HSE06 hybrid DFT predicts that Ca$_5$P$_8$ (C2/m) has a calculated minimum vertical band gap of 1.947 eV and a direction-averaged hole mass m$_h$ (harmonic mean) of 0.644 m_0. DFT (PBEsol) gives YTiAu$_6$ (Pmm2) a lowest zone-center optical phonon frequency (negative if imaginary) of 62.35 cm⁻¹. DD-PBE0 gives Mg2SnTe4 (I-42m) a calculated bandgap energy of 1.81 eV. optB88-vdW predicts that C$_8$H$_{12}$O$_4$ (P$\bar{1}$) (at 6 GPa) has an electron band mass of 2.98 m_0. LAK gives cadmium orthogermanate (I4/mmm) (remark: doubtful) a direction-averaged hole mass m$_h$ (harmonic mean) of 1.663 m_0. HSE06+D3(BJ) predicts that ordered W$_{0.75}$Mo$_{0.25}$S$_2$ (P$\bar{6}$m2) has a calculated minimum vertical band gap of 1.920 eV. Experimentally, W0.75Mo0.25S2 (alloy, P63/mmc) has an optical gap of 1.9 eV (1 layer, reflectance contrast at room temperature). HSE06+D3 gives elemental nitrogen (Immm) (remark: doubtful: two programs disagree under rev-vdW-DF2) a cell volume per atom of 21.3 Å³/atom. DFT (PBEsol) gives SrSi$_6$ (P4/mmm) a formation energy per atom of 0.15 eV atom⁻¹. DFT (PBEsol) gives Y$_2$Mn$_2$Ga$_2$Ge (C2/m) (remark: without LO-TO splitting) a highest optical phonon frequency at Γ of 336 cm⁻¹. r2SCAN meta-GGA predicts that Au2CdPbS3Te (Cm) (on the lattice of Ag2CdPbS3Te) has a polycrystalline Poisson's ratio ν (Hill average) of 0.444, a longitudinal wave speed c$_L$ in a polycrystal of 2.291 km/s, a transverse wave speed c$_T$ in a polycrystalline solid of 0.728 km/s and a Θ$_D$ (elastic) of 81.94 K. HSE06 hybrid DFT gives LaPdCuLi (R3m) (+3.6% shear strain between [11-20] and [1-100]) a calculated bandgap energy of 0.00 eV. PET-OMat-S (machine-learned potential) gives ordered Co$_2$HfSi$_{1.5}$Ge$_{0.5}$ (Amm2) a cell volume per atom of 13.6 Å³/atom. DFT (PBEsol) predicts that Ta$_4$VPd (Amm2) (+1% uniaxial strain along [100]) has a density of states within about 0.2 eV of the Fermi energy of 0.917 states/eV per atom, an E(ε) − E(0) of 0.715 meV per atom and a stress along the uniaxial loading direction (positive for tension) of 1.477 GPa. rev-vdW-DF2 gives NbV$_2$Se$_4$Te$_2$ (P3m1) a cell volume per atom of 22.8 Å³/atom. WC predicts that CdGa$_2$ (I4/mmm) has a calculated bandgap energy of 0.00 eV. DFT (PBEsol) predicts that MnCoFe$_2$ (P4/mmm) (+1.5% uniaxial strain along [001]) has a density of states within about 0.2 eV of the Fermi energy of 1.138 states/eV per atom, a ⟨v$_F$⟩ of 2.127 10⁵ m/s, a spin polarization near E$_F$ of 4.67 %, a largest local magnetic moment (spin contribution) of 2.267 Bohr magnetons, an E$_{MCA}$ (positive: easy axis, negative: easy plane) of 0.030 meV per atom and a magnetocrystalline anisotropy energy density (positive for an easy axis) of 0.444 MJ/m³.